Computed values

compound	symmetry	case	functional	remark	result	lab value
cubic gallium nitride	-	biaxially strained by +0.8% in the (001) plane	DFT (PBEsol)	-	strain energy 1.101 meV atom⁻¹; average in-plane stress (tensile positive) 2.016 GPa	-
WMoS4 (tungsten molybdenum sulfide)	#187	biaxially strained by +0.75% in the (0001) plane	DFT-LDA	-	theoretical smallest direct gap 1.468 eV	unstrained WMoS4 (alloy, P63/mmc): smallest direct gap 1.92 eV (80 K, reflectance)
intermetallic MnFeAl2	#123	-	PET-OMat-S (machine-learned potential)	-	wavenumber of the lowest-lying optical phonon at the Brillouin zone centre (negative if imaginary) 210.3 cm-1	-
rock-salt tin selenide	#225	biaxially strained by -2% in the (001) plane	DFT (r2SCAN)	-	atomic volume 26.1 Å^3/atom	unstrained SnSe (Fm-3m): volume 27.27 Å³/atom (diffraction)
TiSi3C4	#156	-	HSEsol	-	theoretical bandgap 1.80 eV	-
GeSi2O6	#21	biaxially strained by -0.75% in the (001) plane	DFT (PBEsol)	-	strain energy 0.709 meV atom⁻¹; average in-plane stress (tensile positive) -0.862 GPa	-
WVSi2 (tungsten vanadium silicide)	#25	-	PET-OMAD-S (machine-learned potential)	-	atomic volume 13.8 Å^3/atom	-
Ga2AlN3 (gallium aluminum nitride)	#164	3 GPa	DFT (PBE)	-	wavenumber of the lowest-lying optical phonon at the Brillouin zone centre (negative if imaginary) 136.8 cm-1	-
Ba3HfTi2O9 (barium hafnium titanium oxide)	#38	-	rSCAN	doubtful	mh* (harmonic average over directions) 1.380 m0	-
TaSi2CGe2	P3m1	at 6 GPa	DFT (PBEsol)	doubtful: the cells may differ in a second way, such as a distortion that only some of them made, so their differences needn't come from the stated change	change in cell volume -4.692 %	-
TaTi2Ni2Si3 (tantalum titanium nickel silicide)	#6	-	DFT (PBEsol)	-	atomic volume 13.7 Å^3/atom	-
InB5As6	#38	-	DFT (r2SCAN)	-	electronic density of states near the Fermi level (within about 0.4 eV) 0.081 states/eV per atom	-
InGa3Al2N6 (indium gallium aluminum nitride)	#115	biaxially strained by -0.75% in the (110) plane	PET-OMat-S (machine-learned potential)	-	atomic volume 11.9 Å^3/atom	-
Ta4CoNi3Si4 (tantalum cobalt nickel silicide)	#6	-	MACE-MPA-0 (machine-learned potential)	-	wavenumber of the lowest-lying optical phonon at the Brillouin zone centre (negative if imaginary) 86.41 cm-1	-
antifluorite potassium selenide	#225	-	DFT (r2SCAN)	-	atomic volume 37.8 Å^3/atom	volume 37.69 Å³/atom (diffraction)
K3LiO2 (potassium lithium oxide)	#224	-	DFT (r2SCAN)	-	mass per unit volume 2.251 g/cc; mean nearest-neighbour distance 2.655 Å; a 6.131 Å; mean K-site bond distance (CN = 4) 2.655 Å	-